Zr3Sb4 (zirconium antimonide) (I4/mmm) was studied in PET-MAD-S 1.6 (machine-learned potential), where its elastic stiffness constant C44 equals 47.01 GPa and its VRH Poisson's ratio equals 0.228. Cs2RhF4Cl2 (I4/mmm) was studied in DFT-PBEsol, where its elastic stiffness constant C44 equals 3.81 GPa, its largest local spin magnetic moment μ_spin equals 0.600 μ_B, its VRH Poisson's ratio equals 0.270, its longitudinal acoustic velocity (polycrystalline average) equals 2.132 km s⁻¹, its polycrystalline shear wave velocity equals 1.196 km s⁻¹ and its Debye characteristic temperature from elastic data equals 139.5 K. chalcopyrite AgGaSe2 (I-42d) was studied in DFT-HSE06, where its elastic stiffness constant C44 equals 25.53 GPa, its VRH Poisson's ratio equals 0.341, its longitudinal acoustic velocity (polycrystalline average) equals 3.825 km s⁻¹, its polycrystalline shear wave velocity equals 1.878 km s⁻¹ and its Debye characteristic temperature from elastic data equals 214.5 K. When AgGaSe2 (I-42d) is measured, the C44 is 21.2 GPa (inelastic neutron scattering) and the Debye temperature is 156 K (chalcopyrite). SrTl2S2 (strontium thallium sulfide) (R-3m) was studied in r2SCAN+rVV10, where its elastic stiffness constant C44 equals 24.44 GPa and its VRH Poisson's ratio equals 0.256. HfTa4C4 (hafnium tantalum carbide) (I4/m) was studied in PET-OMAD-S (machine-learned potential), where its elastic stiffness constant C44 equals 99.55 GPa, its highest phonon frequency at q = 0 for the cell used in the calculation equals 677.0 cm^-1, its VRH Poisson's ratio equals 0.263, its longitudinal acoustic velocity (polycrystalline average) equals 5.415 km s⁻¹, its polycrystalline shear wave velocity equals 3.072 km s⁻¹ and its Debye characteristic temperature from elastic data equals 441.1 K. TiNiGe (titanium nickel germanide) (P-62m) was studied in PET-OMat-S (machine-learned potential), where its elastic stiffness constant C44 equals 96.99 GPa and its VRH Poisson's ratio equals 0.300. Within PET-OMat-S (machine-learned potential), the Ti-V-Cr compound TiV2Cr (P4/mmm) (remark: doubtful: the cell is unstable against strain in DFT) is found to have an elastic stiffness constant C44 of 11.34 GPa, a VRH Poisson's ratio of 0.423, a longitudinal acoustic velocity (polycrystalline average) of 5.603 km s⁻¹, a polycrystalline shear wave velocity of 2.044 km s⁻¹ and a Debye characteristic temperature from elastic data of 287.8 K. LaPtAlSi2 (I4mm) was studied in PET-OMAD-S (machine-learned potential), where its elastic stiffness constant C44 equals 48.78 GPa, its VRH Poisson's ratio equals 0.334, its longitudinal acoustic velocity (polycrystalline average) equals 4.628 km s⁻¹, its polycrystalline shear wave velocity equals 2.310 km s⁻¹ and its Debye characteristic temperature from elastic data equals 291.6 K. V3Au2 (I4/mmm) was studied in PET-MAD-S 1.6 (machine-learned potential), where its elastic stiffness constant C44 equals 65.14 GPa, its VRH Poisson's ratio equals 0.346, its longitudinal acoustic velocity (polycrystalline average) equals 4.348 km s⁻¹, its polycrystalline shear wave velocity equals 2.111 km s⁻¹ and its Debye characteristic temperature from elastic data equals 286.8 K. Within PET-OMat-S (machine-learned potential), CsScGeBr6 (P312) is found to have an elastic stiffness constant C44 of 4.30 GPa, a VRH Poisson's ratio of 0.332, a longitudinal acoustic velocity (polycrystalline average) of 2.306 km s⁻¹, a polycrystalline shear wave velocity of 1.156 km s⁻¹ and a Debye characteristic temperature from elastic data of 112.4 K. Cr4AlGeC2 (P-6m2) was studied in SevenNet-l3i5 (machine-learned potential), where its elastic stiffness constant C44 equals 36.70 GPa, its VRH Poisson's ratio equals 0.357, its longitudinal acoustic velocity (polycrystalline average) equals 5.837 km s⁻¹, its polycrystalline shear wave velocity equals 2.756 km s⁻¹ and its Debye characteristic temperature from elastic data equals 413.3 K. Within PET-OMAD-S+D3(BJ) (machine-learned potential), BeCd4Se5 (I-4) is found to have an elastic stiffness constant C44 of 26.34 GPa, a VRH Poisson's ratio of 0.358, a longitudinal acoustic velocity (polycrystalline average) of 3.828 km s⁻¹, a polycrystalline shear wave velocity of 1.799 km s⁻¹ and a Debye characteristic temperature from elastic data of 207.4 K. Within PET-OMat-S (machine-learned potential), ordered Cd0.8Hg0.2Se (I-4m2) is found to have an elastic stiffness constant C44 of 21.65 GPa, a VRH Poisson's ratio of 0.346, a longitudinal acoustic velocity (polycrystalline average) of 3.317 km s⁻¹, a polycrystalline shear wave velocity of 1.608 km s⁻¹ and a Debye characteristic temperature from elastic data of 172.9 K. CrCuAl (P4/nmm) was studied in SevenNet-l3i5 (machine-learned potential), where its elastic stiffness constant C44 equals 57.63 GPa, its VRH Poisson's ratio equals 0.394, its longitudinal acoustic velocity (polycrystalline average) equals 5.648 km s⁻¹, its polycrystalline shear wave velocity equals 2.360 km s⁻¹ and its Debye characteristic temperature from elastic data equals 339.2 K. In6GaN7 (indium gallium nitride) (R-3) was studied in DFT-PBEsol, where its elastic stiffness constant C44 equals 95.92 GPa and its VRH Poisson's ratio equals 0.254. Within DFT-HSE06, Li2CdSiTe4 (I-42m) is found to have an elastic stiffness constant C44 of 13.38 GPa, a VRH Poisson's ratio of 0.309, a longitudinal acoustic velocity (polycrystalline average) of 3.189 km s⁻¹, a polycrystalline shear wave velocity of 1.677 km s⁻¹ and a Debye characteristic temperature from elastic data of 178.9 K. the Hf-Rh-Co compound Hf3Rh2Co (P4/mmm) was studied in PET-OMat-S (machine-learned potential), where its elastic stiffness constant C44 equals 52.55 GPa and its VRH Poisson's ratio equals 0.367. Within PET-OMat-S (machine-learned potential), WSiC2 (R3m) is found to have an elastic stiffness constant C44 of 67.53 GPa, a VRH Poisson's ratio of 0.336, a longitudinal acoustic velocity (polycrystalline average) of 6.207 km s⁻¹, a polycrystalline shear wave velocity of 3.084 km s⁻¹ and a Debye characteristic temperature from elastic data of 453.8 K. Within PET-OMat-S (machine-learned potential), LaIrRhSnP (P4/nmm) is found to have an elastic stiffness constant C44 of 69.88 GPa, a VRH Poisson's ratio of 0.315, a longitudinal acoustic velocity (polycrystalline average) of 4.622 km s⁻¹, a polycrystalline shear wave velocity of 2.404 km s⁻¹ and a Debye characteristic temperature from elastic data of 299.7 K. Within EAM (force field), Zr4PtCu (I422) is found to have an elastic stiffness constant C44 of 42.75 GPa, a VRH Poisson's ratio of 0.417, a longitudinal acoustic velocity (polycrystalline average) of 4.090 km s⁻¹, a polycrystalline shear wave velocity of 1.541 km s⁻¹ and a Debye characteristic temperature from elastic data of 193.1 K. Mg4Zn3O7 (magnesium zinc oxide) (I4/mmm) was studied in SevenNet-0+D3(BJ) (machine-learned potential), where its elastic stiffness constant C44 equals 90.01 GPa and its VRH Poisson's ratio equals 0.285. Within PET-OMAD-S (machine-learned potential), Ta2W2VC5 (tantalum tungsten vanadium carbide) (I4/mmm) is found to have an elastic stiffness constant C44 of 103.1 GPa, a VRH Poisson's ratio of 0.298, a longitudinal acoustic velocity (polycrystalline average) of 6.119 km s⁻¹, a polycrystalline shear wave velocity of 3.283 km s⁻¹ and a Debye characteristic temperature from elastic data of 501.4 K. the Mn-Pt-Cu compound MnPtCu2 (I4/mmm) was studied in PET-OMat-S (machine-learned potential), where its elastic stiffness constant C44 equals 84.21 GPa, its VRH Poisson's ratio equals 0.318, its longitudinal acoustic velocity (polycrystalline average) equals 4.420 km s⁻¹, its polycrystalline shear wave velocity equals 2.282 km s⁻¹ and its Debye characteristic temperature from elastic data equals 320.4 K. Within SevenNet-0 (machine-learned potential), the La-Rh-Co-Ga compound LaRh2CoGa4 (R-3m) is found to have an elastic stiffness constant C44 of 27.85 GPa, a VRH Poisson's ratio of 0.379, a longitudinal acoustic velocity (polycrystalline average) of 4.200 km s⁻¹, a polycrystalline shear wave velocity of 1.851 km s⁻¹ and a Debye characteristic temperature from elastic data of 241.8 K.